First-principles data

Formula	Space group	System	Theory	Remark	Result	experimental value
Sn2SSe3	P-3m1	+1.5% biaxial strain in the (0001) plane	MACE-MPA-0+D3(BJ) (machine-learned potential)	-	energy relative to the unstrained cell 4.246 meV/atom; mean in-plane stress, positive in tension 1.764 GPa	-
ferroelectric sodium nitrite	-	uniaxial [001] strain of +1.6%, laterally clamped	PBEsol	-	lowest optical phonon at the zone centre (negative if imaginary) 126.5 cm⁻¹; mean electronic relative permittivity 2.265; long-wavelength refractive index (mean over directions) 1.505	unstrained NaNO2 (Imm2): refractive index = 1.4125 (single crystal, at 576.2 nm, middle principal value)
TaNbS8	P422	-	r2SCAN	-	lattice constant a 5.533 Å; lattice constant c 6.160 Å; density 4.671 g/cm³; mean distance to the nearest neighbour 2.246 Å; shortest distance from Nb to its first shell of neighbours 2.569 Å; longest distance from Nb to its first shell of neighbours 2.569 Å	-
copper cobalt tin selenide	No. 121	ε_biax = +1.2% in the (110) plane	r2SCAN	-	density of states within about 0.2 eV of the Fermi level 0.167 states/eV per atom; spin polarisation near the Fermi level -0.03 %; largest spin moment on one atom 2.220 μB	-
MgMn2Te3	No. 164	lattice parameters set to CdMn2Te3 values	PBE	-	largest spin moment on one atom 4.242 μB	-
Sn2ZnO3	-	ultrathin sheet, in-plane εxx = εyy = +4%	PBE	-	mean distance to the nearest neighbour 2.148 Å; height between the outermost atoms 2.637 Å; shortest distance from Zn to its first shell of neighbours 2.011 Å; longest distance from Zn to its first shell of neighbours 2.073 Å	-
La3Pd5Ni2As4	No. 12	-	PBE	-	formation energy -0.86 eV/atom	-
sodium gallate	No. 123	-	MACE-MPA-0 (machine-learned potential)	-	formation energy -1.49 eV/atom	-
Mg6N2PSb	P4/mmm	-	PET-OMat-S (machine-learned potential)	-	volume 15.7 Å³/atom	-
PbGe	No. 216	-	PBEsol	-	density of states within about 0.2 eV of the Fermi level 0.177 states/eV per atom; mean Fermi velocity 8.219 10⁵ m/s	-
CsLiPb2Cl6	No. 123	at 1.5 GPa	PBE	-	lattice constant a 5.562 Å; lattice constant c 11.20 Å; density 3.676 g/cm³; mean distance to the nearest neighbour 2.989 Å; shortest distance from Pb to its first shell of neighbours 2.733 Å; longest distance from Pb to its first shell of neighbours 2.868 Å	-
hexagonal close-packed aluminum	-	-	PBEsol	-	volume 16.4 Å³/atom	Al (Fm-3m): volume = 16.60 Å³/atom (diffraction)
NbTiS4	P-6m2	+3.38% shear strain between [11-20] and [1-100]	PBE+D3(BJ)	-	calculated band gap 0.00 eV	-
B2 AuZn	Pm-3m	+1% biaxial strain in the (001) plane	PBEsol	-	volume 15.3 Å³/atom	unstrained AuZn (Pm-3m): volume = 16.23 Å³/atom (diffraction)
MnMoN2	No. 187	at 12 GPa	PBEsol	-	volume 8.7 Å³/atom	-
Na3Cl2Br	No. 187	ε_biax = +1.5% in the (0001) plane	PBEsol	-	energy relative to the unstrained cell 1.659 meV/atom; mean in-plane stress, positive in tension 0.734 GPa	-
CuZn5O6	Cm	-	PBE	-	formation energy -1.22 eV/atom	-
BiAlO3	No. 160	ε_biax = -2.4% in the (0001) plane	PBEsol	-	calculated band gap 2.47 eV	-
AgNa3O2	R-3m	-	PBE+U+D3(BJ)	without LO-TO splitting	highest zone-center phonon 491 cm-1	-
KNbO3	Pm-3m	-	HSE06	-	calculated smallest direct gap 3.255 eV	-
Ta3Nb	No. 65	-	r2SCAN	-	density of states within about 0.2 eV of the Fermi level 1.353 states/eV per atom; mean Fermi velocity 4.652 10⁵ m/s	-
BaCaGe2O6	No. 123	lattice parameters set to BaCaSn2O6 values	PBE	doubtful	density of states within about 0.2 eV of the Fermi level 0.146 states/eV per atom	-
TiVMnFe	No. 99	at 5 GPa	PBEsol	-	change in volume -2.035 %	-
zirconium ditelluride	-	ultrathin sheet, in-plane εxx = εyy = +1.5%	PET-OMAD-S (machine-learned potential)	without LO-TO splitting	highest zone-center phonon 219 cm-1	-
Ga4TeSe3	No. 156	ε_biax = +0.8% in the (0001) plane	PBE+D3(BJ)	doubtful: the gap is so narrow that the bands may be inverted	electron effective mass 0.07 m_e	-
Ge9C	No. 160	-	GFN1-xTB (tight binding)	without LO-TO splitting	highest zone-center phonon 526 cm-1	-
Ga2AlSb3	No. 119	(001) biaxial strain, ε∥ = -3%, ε⊥ = 0	HSE06@PBE	-	calculated smallest direct gap 1.451 eV	-
GaAlP2	No. 8	lattice parameters set to InAlP2 values	PBEsol	-	electron effective mass 0.12 m_e	-
RhCu	No. 187	-	PBEsol	-	elastic constant C13 137.3 GPa; elastic constant C33 359.6 GPa; elastic constant C44 55.07 GPa; largest spin moment on one atom 0.377 μB	-
MoCrAs4	P2	-	PET-OMat-S (machine-learned potential)	-	bulk modulus 115 GPa	-
Ti2Fe4GeC	No. 166	-	PET-OMat-S (machine-learned potential)	-	lowest optical phonon at the zone centre (negative if imaginary) -270.3 cm⁻¹	-
Hf4Al3C6	No. 194	-	MACE-MPA-0 (machine-learned potential)	-	bulk modulus 236 GPa	-